Computed values

According to PBE+D3(BJ), BiGaSe₂Te (R3m) has a V/N of 26.6 Å^3/atom.
According to r2SCAN, CoPtSi₂ (Pm) has an electronic DOS in a window of about ±0.4 eV centered on the Fermi energy of 0.208 states/eV per atom.
At the PBEsol level, theta-TaN (P-6m2) shows a density of states at the Fermi energy of 0.034 states/eV per atom.
According to PBEsol+D3, In2Ga2P3Sb (Amm2) (+3% biaxial strain in the (010) plane) has a computed Eg of 0.00 eV.
At the r2SCAN level, Sr2SnTiO6 (P4/mmm) (started as P4/mmm) shows a formation enthalpy of -2.98 eV per atom.
According to r2SCAN, CaMgNH (I-4m2) has a V/N of 13.3 Å^3/atom.
According to GFN1-xTB (tight binding), W₂MoS₉ (Cmmm) has a V/N of 27.5 Å^3/atom.
At the PBE level, MgSiN₂ (R3m) shows a calculated density of 3.015 g/cm3, a ⟨dNN⟩ of 1.794 Å, a lattice constant a of 3.098 Å, a cell parameter along the c axis of 15.98 Å and a mean bond length between the Mg site and its 4 nearest neighbours of 2.019 Å. As measured, MgSiN2 (Pna21) has a density of 3140 kg/m³ (ceramic, 300 K).
According to PBEsol, Ta₂Co (I4/mcm) has a V/N of 15.1 Å^3/atom. As measured, it has a volume of 15.49 Å³/atom (diffraction).
At the PBEsol level, LuMnHg2 (P4/mmm) (+1% biaxial strain in the (100) plane) shows a net magnetization of 0.00 μB/atom.
At the MACE-MPA-0 (machine-learned potential) level, spinel CoRh₂O₄ shows a V/N of 11.4 Å^3/atom.
According to EAM (force field), dhcp Pd (P63/mmc) (remark: without LO-TO splitting) has a top zone-centre optical mode of 210 1/cm.